Formula & Symmetry & System & Method & Remark & Result & experiment \\
\hline
Al$_{2}$Fe$_{2}$Y & I4/mmm & - & r²SCAN & - & elastic constant C13 70.35 GPa; elastic constant C33 145.9 GPa; elastic constant C44 56.10 GPa; largest spin moment on one atom 2.105 μB; Poisson's ratio (Hill average) 0.297; longitudinal speed of sound in a polycrystal 5.388 km/s & - \\
AlCu$_{5}$AgRh & Pmm2 & +3.38% shear strain between [010] and [001] & r²SCAN & doubtful & longest distance from Ag to its first shell of neighbours 2.746 Å & - \\
VGe$_{2}$ & P6$_{2}$22 & - & SCAN & - & volume 14.3 Å³ per atom & - \\
In$_{3}$Rh$_{2}$ & P$\bar{3}$m1 & - & r²SCAN & - & density of states within about 0.2 eV of the Fermi level 0.616 states/eV per atom & - \\
CaSrN$_{4}$ & C2 & at 2 GPa & PBEsol & - & density of states within about 0.2 eV of the Fermi level 0.415 states/eV per atom & - \\
RbKAg2Cl6 & P-1 & - & r²SCAN & doubtful: two programs disagree under PBEsol & volume 28.6 Å³ per atom & - \\
YBiCu2Te4 & P2/m & - & N12 & - & volume 27.5 Å³ per atom & - \\
VTiSnN$_{4}$ & Cmc2$_{1}$ & - & r²SCAN & - & volume 10.2 Å³ per atom & - \\
V3Sb & Pm-3n & on the lattice of Nb3Sb & PBEsol & - & density of states within about 0.2 eV of the Fermi level 0.883 states/eV per atom & - \\
MnTaSc$_{2}$ & Imm2 & - & PBEsol & - & transverse speed of sound in a polycrystal 2.764 km/s; elastic Debye temperature 350.3 K & - \\
TiSn$_{2}$O$_{4}$ & P4$_{2}$/mbc & +3% uniaxial strain along [110], other dimensions held & HSE06 & - & calculated smallest direct gap 2.100 eV & TiSn2O4 (P42/mbc): optical gap = 1.5 eV (roughly, the onset of the photovoltage, at an unstated temperature, by surface photovoltage spectroscopy, on a powder) \\
AuRhO2 & R-3m & - & SCAN0 & doubtful & calculated smallest direct gap 3.476 eV & - \\
C5N4 & R3c & +2% biaxial strain in the (11-20) plane & rev-vdW-DF2 & doubtful & mean electron effective mass 2.34 electron masses & - \\
In$_{2}$SeS & P$\bar{3}$m1 & - & PET-OMAD-S+D3(BJ) (machine-learned potential) & without LO-TO splitting & highest zone-center phonon frequency 287 cm⁻¹ & - \\
Pd3TeSSe4 & No. 156 & - & PET-MAD-S 1.6 (machine-learned potential) & doubtful: it includes the strain energy of another functional's geometry & formation energy -0.29 eV per atom & - \\
Al$_{3}$Ni$_{2}$ & I4/mmm & - & PBEsol & - & volume 12.5 Å³ per atom & - \\